Q: What does DFT (PBEsol) give for tetragonal intermetallic HfZrCdAg [P4mm, tetragonal]?
A: The softest optical mode frequency at q = 0 (negative if unstable) is 88.84 cm-1, the ab-plane electron-phonon resistivity at 300 K is 20.82 μΩ·cm, the phonon-limited electrical resistivity ρ_c at 300 K is 17.80 μΩ·cm, the EPC constant λ is 0.277 and the electron mean free path (EMFP) at 300 K is 10.16 nm.

Task: estimate the PET-OMat-S (machine-learned potential) result for HfAlC2 [P4/mmm] (remark: without LO-TO splitting).
Answer: highest phonon wavenumber at q = 0 (without LO–TO splitting) 688 cm-1

Task: estimate the SOGGA11 result for orthorhombic K₄Be₄AsP₃ [Imm2, orthorhombic].
Answer: enthalpy of formation -0.44 eV atom⁻¹

Task: estimate the HSE06 hybrid DFT result for tetragonal intermetallic Cu₂Co₂PtNi [P4/mmm, tetragonal] (+1% biaxial strain in the (001) plane) (remark: doubtful).
Answer: mean atomic volume 13.0 Å^3/atom

When AuI (P42/ncm) is measured, the volume is 32.48 Å³/atom (diffraction).
Task: estimate the PBEsol+D3(BJ)-ATM result for monoclinic AuI (gold iodide) [C2/m, monoclinic].
Answer: mean atomic volume 31.7 Å^3/atom

Q: What does mBEEF give for NaCuC2 [P4/mmm]?
A: The effective mass of electrons is 0.39 mₑ.

In the lab, unstrained ZnS (F-43m) shows an electronic permittivity of 5.13. In the lab, unstrained ZnS (wurtzite, P63mc) shows a size of the birefringence of 0.004 (single crystal, at 1400 nm). In the lab, unstrained ZnS (zincblende, F-43m) shows a refractive index of 2.4 (300 K).
Task: estimate the r2SCAN meta-GGA result for zinc-blende ZnS [F4̄3m, cubic] (+2% uniaxial strain along [001], other dimensions held).
Answer: softest optical mode frequency at q = 0 (negative if unstable) 262.8 cm-1, average high-frequency dielectric constant 5.433, static refractive index n(0) averaged over directions 2.331 and birefringence (n_e − n_o) 0.016

Task: estimate the PET-MAD-S 1.6 (machine-learned potential) result for orthorhombic intermetallic TiZn₅ [Cmmm, orthorhombic] (on the lattice of HfZn5).
Answer: softest optical mode frequency at q = 0 (negative if unstable) 86.99 cm-1

Q: What does MACE-MPA-0 (machine-learned potential) give for tetragonal Rb₂Cs₂OBr₂ [I4/mmm, tetragonal]?
A: The enthalpy of formation is -1.51 eV atom⁻¹.

Task: estimate the GFN1-xTB (tight binding) result for orthorhombic Al₆PAs₄Sb [Pmm2, orthorhombic].
Answer: softest optical mode frequency at q = 0 (negative if unstable) -35.34 cm-1

Q: What does HSE06 hybrid DFT give for cubic intermetallic ScAu₄Al [F4̄3m, cubic]?
A: The softest optical mode frequency at q = 0 (negative if unstable) is -63.52 cm-1.

Task: estimate the MACE-MPA-0 (machine-learned potential) result for monoclinic Mg₂CdHgSe₄ (magnesium cadmium mercury selenide) [Pm, monoclinic] (+1% biaxial strain in the (100) plane).
Answer: mean atomic volume 30.6 Å^3/atom

Q: What does HSE06 hybrid DFT give for Ru2Pt [P63/mmc]?
A: The DOS within ~0.2 eV of E_F is 0.902 states/eV per atom.

Q: What does HSE06 hybrid DFT give for LaNb2Al4 [I4/mmm] (remark: without LO-TO splitting)?
A: The highest phonon wavenumber at q = 0 (without LO–TO splitting) is 343 cm-1.

Task: estimate the DFT-LDA result for Ba2GeO4 [I4/mmm].
Answer: calculated direct band gap 2.877 eV

Task: estimate the MS2 result for cubic MoGe (molybdenum germanide) [Pm3̄m, cubic] (on the lattice of MoSi) (remark: doubtful).
Answer: avg. Fermi velocity v_F 4.351 10⁵ m/s